Within DFT-LDA, Sb_Se (site 6 of 6) in Ga₄TeSe₃ (space group #156) (sublattice concentration 1/18) (remark: doubtful) is found to have a net spin moment of the cell of 0.127 μB and a largest spin moment on one atom of 0.022 μB.
InAlPSb (space group Pm) was studied in SevenNet-l3i5 (machine-learned potential), where its volume equals 28 Å³ per atom.
Within r²SCAN, Hg_Al in Al (sublattice concentration 1/27) is found to have a lattice constant a of 4.012 Å, a mean distance from the doped site to its 12 nearest neighbours of 2.876 Å and a change in volume per atom of 1.732 %.
Within GGA-PBE, ScAl₂Ga₃As₆ (space group #157) is found to have a formation energy of -0.4 eV per atom.
In the lab, the (110) surface of GaP (F-43m) shows an ionisation energy of 5.98 eV (single crystal, (110) face, 1x1 surface). Within PBE+D3, the GaP(110) surface (film thickness 9.7 Å) is found to have an ionization potential of 5.2 eV.
The (11-20) surface of Cd2HgZn2S5 (space group R3m) (8.0 Å film) was studied in HSE03, where its electron affinity equals 4.1 eV.
In experiments on bulk BaPd2As2 (I4/mmm), the band gap is 0 eV (a metal, no gap). the ThCr2Si2-type BaPd₂As₂(100) surface (film thickness 8.9 Å) was studied in GGA-PBE, where its calculated band gap equals 0.0 eV.
Within r²SCAN, neutral Sbᵢ in Al₅P₂As₂Sb (space group #44) (30-atom host supercell, chemical potentials taken from the elemental phases) is found to have a formation energy of 4.2 eV.